DFT results

At the r²SCAN level, FePtNi<sub>2</sub> (100) [I4/mmm, no. 139] (5.5 Å slab) shows a density of states within about 0.2 eV of the Fermi level of 0.932 states/eV per atom, a spin polarisation near the Fermi level of -62.69 % and a largest spin moment on one atom of 3.319 μB.
According to r²SCAN, La<sub>3</sub>CrAl<sub>3</sub>Ge<sub>2</sub> (10-10) [P-62m, no. 189] (6.2 Å slab) has a surface energy of 1.10 J/m2.
According to GGA-PBEsol, Y<sub>3</sub>NiIn<sub>5</sub> [P-62m, no. 189] has a volume of 22.7 Å³/atom.
According to HSE, La<sub>3</sub>Cu<sub>2</sub>Zn<sub>7</sub> [C2/m, no. 12] (remark: doubtful: it includes the strain energy of another functional's geometry) has an energy of formation of -0.30 eV/atom.
At the r²SCAN level, a neutral strontium vacancy (V<sub>Sr</sub>) in SrInGeH [P3m1, no. 156] (calculated in a cell of 36 atoms) shows a mean outward shift of the defect site's first shell of neighbours of 0.114 Å and a largest shift of a host atom of 0.211 Å.
According to HISS, a neutral aluminum vacancy (V<sub>Al</sub>) in Hf<sub>3</sub>RhCo<sub>2</sub>Al<sub>3</sub> [P31m, no. 157] (calculated in a cell of 27 atoms) has a density of states within about 0.4 eV of the Fermi level of 0.345 states/eV per atom.
According to PET-OMat-S+D3(BJ) (machine-learned potential), YClBr<sub>2</sub> [C2/m, no. 12] has a bulk modulus of 11 GPa.
At the rMS-RPBEl level, Co<sub>2</sub>AuCu<sub>3</sub>Sn<sub>6</sub> (11-20) [P312, no. 149] (10.6 Å slab) shows a computed band gap of 0.00 eV.
At the r²SCAN level, NiAu<sub>6</sub>Cu<sub>5</sub> (001) [Immm, no. 71] (17.9 Å slab) shows a mean distance to the nearest neighbour of 2.649 Å, a distance between the film's outermost nuclei of 16.17 Å and a shortest distance between two atoms of 2.606 Å.
At the r²SCAN level, a neutral mercury self-interstitial (Hg<sub>i</sub>) in Cd<sub>5</sub>Hg<sub>2</sub>Se<sub>7</sub> [P1, no. 1] (calculated in a cell of 28 atoms) shows a largest shift of a host atom of 0.385 Å.
According to HSE, a chlorine-on-phosphorus substitution (Cl<sub>P</sub>) in Rh<sub>4</sub>SiP [R-3m, no. 166] (substituted fraction x = 1/4) has a substitution energy of 4.89 eV.
At the MS0 level, BaSr<sub>2</sub>IrO<sub>6</sub> [C2/m, no. 12] shows a density of states within about 0.4 eV of the Fermi level of 0.530 states/eV per atom and a largest spin moment on one atom of 0.066 μB.
At the MS0 level, the (110) surface of TaNbMoMn [P4mm] (6.6 Å film) (remark: doubtful: the cells may be in different spin or electronic states, so their differences needn't come from the stated change) shows a net moment of 0.47 μB/atom.
At the HSE06+D3(BJ) level, a tellurium-on-sulfur substitution (Te<sub>S</sub>) (site 3 of 3) in HfS<sub>3</sub> [P2<sub>1</sub>/m, no. 11] (substituted fraction x = 1/24) shows a computed widest gap near the Fermi level of 1.540 eV and a computed gap between filled and empty levels of 1.540 eV. In experiments on undoped HfS3 (P21/m), the band gap is 1.95 eV.
According to HSE12, the (110) surface of Ti2NbCN2 [I4/mmm] (8.6 Å film) has a density of states within about 0.2 eV of the Fermi level of 0.284 states/eV per atom.
According to LDA, a neutral arsenic vacancy (V<sub>As</sub>) (site 3 of 3) in Ga<sub>6</sub>NP<sub>2</sub>As<sub>3</sub> [C2, no. 5] (supercell size: 36 atoms, reference: pure elements) (remark: doubtful: it includes the strain energy of another functional's geometry) has a defect formation energy of 2.91 eV.
At the GGA-PBEsol level, ordered Zn<sub>0.5</sub>Cd<sub>0.5</sub>SnO<sub>3</sub> [R3, no. 146] shows an energy of formation of -1.55 eV/atom.
According to MACE-MPA-0 (machine-learned potential), Mg3PdAl3Ge2 [P-62m] has a volume of 18.0 Å³/atom.
At the HSE level, neutral magnesium on the zirconium site (Mg<sub>Zr</sub>) in Mg<sub>3</sub>Zr [P4/mmm, no. 123] (calculated in a cell of 32 atoms) shows a density of states within about 0.4 eV of the Fermi level of 0.490 states/eV per atom.
At the DD-RSH-CAM level, Rb<sub>2</sub>PoBr<sub>6</sub> [Fm-3m, no. 225] shows a computed widest gap near the Fermi level of 4.359 eV and a computed gap between filled and empty levels of 4.359 eV.
According to GGA-PBEsol, TaWGe [P-62m, no. 189] (remark: without LO-TO splitting) has a top optical phonon of 313 cm-1.
According to r²SCAN, the (010) surface of Ag2CdSiS3Se [Cm] (7.8 Å film) has a surface energy of 0.42 J/m2.
According to r²SCAN, a slab model of the (010) surface of Ba<sub>2</sub>YS<sub>3</sub> (thickness ≈ 13 Å, indices referred to the ordered cell, Te substituted for the outermost S) has a work function of 3.23 eV.
According to GGA-PBEsol, HfSiGe<sub>5</sub>C<sub>7</sub> [Cm, no. 8] has a hole mass (harmonic mean over directions) of 0.691 m_e and an energy of mixing from HfSi6C7 and HfGe6C7 in the Imm2 structure of 5.993 meV/atom.
At the r²SCAN level, ordered Cd<sub>0.25</sub>Hg<sub>0.5</sub>Zn<sub>0.25</sub>S [I-42m, no. 121] shows a mean electron mass of 0.09 m_e.
At the LDA level, a neutral titanium vacancy (V<sub>Ti</sub>) (next to 6 N) in TiMoCN [P-3m1, no. 164] (supercell size: 32 atoms, reference: pure elements) (remark: doubtful: it includes the strain energy of another functional's geometry) shows a defect formation energy of 3.42 eV.
At the HSE12s level, Zr<sub>3</sub>N<sub>2</sub> [Immm, no. 71] shows a density of states within about 0.4 eV of the Fermi level of 0.335 states/eV per atom.
At the GGA-PBEsol level, the (110) surface of CaLa2Pd [Pnma] (9.0 Å film) shows a work function of 2.78 eV.
According to AM05, a neutral Fe-on-Ba antisite in Ba2FeTaO6 [P4/mmm] (30-atom cell, from the pure elements) (remark: not the ground state; doubtful: it includes the strain energy of another functional's geometry) has a defect formation energy of 6.39 eV.
At the v2-sregTM level, MgIrP (010) [P2<sub>1</sub>/c, no. 14] (10.3 Å slab) shows a density of states within about 0.2 eV of the Fermi level of 0.366 states/eV per atom.
At the PBEsol+D3(BJ) level, ordered Mg<sub>0.5</sub>Zn<sub>1.5</sub>LaAl<sub>2</sub> [P-4m2, no. 115] shows a density of states within about 0.4 eV of the Fermi level of 0.342 states/eV per atom.
At the r²SCAN0 level, a neutral aluminum vacancy (V<sub>Al</sub>) (site 1 of 7) in GaAl<sub>7</sub>N<sub>7</sub>As [Pm, no. 6] (calculated in a cell of 32 atoms) (remark: doubtful: the moment doesn't fit the electron count, so bands are partly filled on this k-mesh) shows a computed widest gap near the Fermi level of 0.699 eV, a computed gap between filled and empty levels of 0.000 eV, a net spin moment of the cell of 2 μB and a largest spin moment on one atom of 0.467 μB.